According to LDA, As1 Rb1 Te2 in P4/mbm, tetragonal (keeping the KAsTe2 lattice) has a computed bandgap of 0.00 eV.
According to PET-OMat-S (machine-learned potential), Ga1 Nb2 Rh1 in Pmmm, orthorhombic has an E_form of -0.36 eV atom⁻¹.
At the PW91 level, Al1 Ir1 Rh1 in P3m1, trigonal (remark: doubtful: it includes the strain energy of another functional's geometry) shows an E_form of -0.46 eV atom⁻¹.
According to GGA-PBEsol, Ca1 O2 Zn1 in R-3m, rhombohedral (R-3m site ordering, fraction of unlike pairs = 38%) has a configurational energy relative to the ordered R-3m structure containing 25% unlike pairs of -6.030 meV atom⁻¹.
At the r²SCAN level, Al3 Ga1 N4 in P-43m, cubic (strained +5.4% in shear between [001] and [110]) (remark: without LO-TO splitting) shows a top zone-centre optical mode of 739 cm-1.
When Cs1 Hg1 Se3 Y1 (Cmcm) is measured, the volume is 30.65 Å³/atom (153 K, diffraction). At the r²SCAN level, Cs1 Hg1 Se3 Y1 in Cmcm, orthorhombic shows an atomic volume of 32.0 Å^3/atom.
At the rev-vdW-DF2 level, a nanosheet of boron nitride (BN) (+3% in-plane biaxial strain) (remark: without LO-TO splitting) shows a top zone-centre optical mode of 1185 cm-1.
In experiments on unstrained ZrB2 (P6/mmm), the volume is 10.18 Å³/atom (diffraction). At the GGA-PBE level, AlB2-type zirconium boride (under uniaxial strain of +1.2% in the [11-20] direction) shows an atomic volume of 10.4 Å^3/atom.
At the vdW-DF level, Pt5Ni3Ge2Si6 in Pm (+2.25% uniaxial strain along [100]) shows a N(E) within ~0.4 eV of EF of 0.308 states/eV per atom.
According to GGA-PBEsol, Al2 O6 Sn1 Sr1 in I-42m, tetragonal (at 4 gigapascals) has a harmonic mean of the directional hole effective masses of 1.155 m0.
At the HSE level, a nanosheet of Hf1 S4 Sn1 shows an ionization potential (IP) of 7.26 eV.
At the GGA-PBE level, a nanosheet of P1 Pb1 S3 (+4% in-plane biaxial strain) shows an electron affinity χ of 4.50 eV.